When a neutral N atom on Si's site in H-passivated Si(110) (1.25 nm² cell) is calculated with RPBE//r2SCAN+rVV10 (remark: r2SCAN+rVV10 missed its lab check; includes a rearrangement of the surface), the ΔE_seg from layer 6 to the surface layer, negative when the atom prefers the surface layer is -1.09 eV, the segregation energy from the 6th to the 2nd atomic layer, negative if favorable is -0.32 eV, the ΔE_seg from layer 6 to layer 3, negative when the atom prefers layer 3 is 0.02 eV and the fourth-layer segregation energy, referenced to the sixth layer, negative if favourable is -0.01 eV. When the transition state of the gas-phase reaction Si(CH3)2(N(CH3)2)2 + SiCl(OSiH3)3 → SiCl(CH3)2(N(CH3)2) + Si(OSiH3)3(N(CH3)2) (singlet path; second reactant: a molecular model of a chloride; surface modeled: silica) is calculated with ωB97X-D3(BJ), the length of the breaking Si–N bond is 2.50 angstrom, the Si-N Mayer bond order (breaking bond) is 0.27, the length of the breaking Si–Cl bond is 3.00 angstrom, the Si-Cl Mayer bond order (breaking bond) is 0.12, the forming Si–Cl bond length is 2.31 angstrom and the Mayer bond order of the developing silicon–chlorine bond is 0.70. When the gas-phase ligand exchange MoF6 + AlH(CH3)2 → MoHF5 + Al(CH3)2F is calculated with r2SCAN-D4//ωB97X-D3(BJ) (remark: not checked against measurements), the H(TS) − ΣH(isolated starting reactants) at 298 K for step 2 of 2 on the singlet path is -104.8 kJ/mol. We ran DFT (r2SCAN) on an O atom (bonded to 2 In and 1 Zn; 3.21 Å from the defect) at an O vacancy holding one H (charge +1; as H on metal; the missing O was bonded to 3 In; nearest metals In at 2.0 Å, In at 2.0 Å, In at 2.2 Å, Ga at 3.5 Å and Zn at 3.7 Å) in amorphous oxide with a metal composition of In:Ga:Zn = 3:1:2 (remark: such values missed their lab check; a learned potential made the glass) and found that its oxygen-17 quadrupolar coupling C_Q is 3.31 MHz and its electric-field-gradient (EFG) asymmetry η is 0.54. We ran hybrid DFT (HSE06) on a Si dangling bond (backed by three N) with added H near the interface of SiO2 on Si3N4 (2.0 Å into the amorphous Si3N4 from interface 1) (remark: one site in one model) and found that its net spin polarization N↑ − N↓ in charge state 0 is 0.00 Bohr magnetons. We ran rev-vdW-DF2 on an ordered monolayer of the alcohol C8H18O (R-OH → RO* + ½ H2, R = octyl) on clean Ru(0001) (3.97 molecules per nm², 1 per cell) (remark: not checked against measurements) and found that its monolayer formation energy per molecule from the uncoated substrate and the vapor (negative values favorable) is -1.30 eV, its area-normalised energy of reaction between the uncoated substrate and the vapour (negative when exothermic) is -5.2 eV/nm² and its bare-surface work function Φ0 is 5.34 eV. We ran DFT (PBEsol) on LaNiSi (I41md) (r2SCAN structure) and found that its areal ballistic conductance for transport normal to the (001) plane is 0.243 ×10¹⁵ S/m², its areal ballistic conductance for transport normal to the (100) plane is 0.377 ×10¹⁵ S/m², its areal ballistic conductance for transport normal to the (110) plane is 0.403 ×10¹⁵ S/m², its areal ballistic conductance for transport normal to the (101) plane is 0.373 ×10¹⁵ S/m² and its areal ballistic conductance for transport normal to the (111) plane is 0.397 ×10¹⁵ S/m². We ran r2SCAN+rVV10 on the etch step (*Si)2(*SiCl)SiCl + H2O(g) → (*Si)2SiCl(OH) + *SiHCl (H2O breaking the Si-Si dimer bond) on Si(100)-(2×1), with one Cl on each dimer atom (1.18 nm² cell) (remark: its k-points omit Γ, so the gap may be too wide) and found that its position of the slab's highest filled level prior to reaction, with the vacuum level set to zero is -6.21 eV and its position of the slab's lowest empty level prior to reaction, with the vacuum level set to zero is -4.70 eV. We ran r2SCAN+rVV10 on the reaction CF3C2H4SH → C3H4F3S* + H* (by S-H scission) on clean Cu(111) (0.88 nm² cell) and found that its net Bader charge of the reacting S atom at the TS is -0.23 e and its net Bader charge of the reacting H atom at the TS is -0.04 e. When LiNbO₃ (R3c) (LiNbO3-type structure) is calculated with DFT (PBEsol), the a-axis length is 5.135 angstrom and the length of lattice vector c is 13.827 angstrom. Measurements on it find a = 5.138, c = 13.848 Å (diffraction). When Mn substituting for Ta (Mn_Ta) in B-O₅Ta₂ (C2/c) is calculated with hybrid DFT (HSE06) (remark: the carriers may be the host's own; a charge may not be stable; this method missed its lab check), the maximum stable charge state, q_max is 2 e. We ran DFT-LDA on an NbOI2-type monolayer of NbOBr2 (in a form with no polar shift, on its own relaxed lattice) (remark: not checked against measurements; it has no polar well) and found that its energy relative to the polar phase is 0.0 meV per 8-atom cell.